Simulation summary

Mo2N (space group R-3m), at 8 GPa by r2SCAN+SOC → average volume per atom 11.7 Å3/atom; vs experiment: Mo2N (I41/amd) at ambient pressure: volume 11.76 Å³/atom (diffraction)
BaF4Hg (space group P4/mmm) by DFT (LDA) → conduction-band effective mass 0.48 m₀